DFT results

formula & space group & method & volume [Å³ per atom] & expt. \\
\hline
Y$_2$Fe$_6$Ge$_3$ & P-62m, #189 & r²SCAN & 16.2 & - \\
Co2FePdSe6 & R3 & r²SCAN & 17.9 & - \\
K$_4$CdV$_5$O$_{15}$Cl & P4, #75 & r²SCAN & 17.0 & volume 16.97 Å³/atom (diffraction) \\
Ti3Fe2 & P4/mmm & r²SCAN & 13.5 & - \\
NaScPo2 & R-3m & r2SCAN+rVV10 & 30.7 & - \\
RbCrSnSe$_4$ & Pm, #6 & r2SCAN+rVV10 & 28.9 & - \\
ScZr2Zn6 & P6/mmm & r²SCAN & 17.0 & - \\
BaLaAlO$_4$ & P2$_1$/m, #11 & r²SCAN & 16.6 & - \\
ZrGeTeSe3 & Cmc21 & r2SCAN+rVV10 & 25.5 & - \\
K$_3$MgIn$_3$Cl$_8$ & R-3m, #166 & r2SCAN+rVV10 & 31.7 & - \\
C$_{13}$H$_{14}$BClN$_4$O$_4$ & P-1, #2 & r2SCAN+rVV10 & 9.7 & - \\
Ba$_4$RhS & C2/m, #12 & r2SCAN+rVV10 & 44.8 & - \\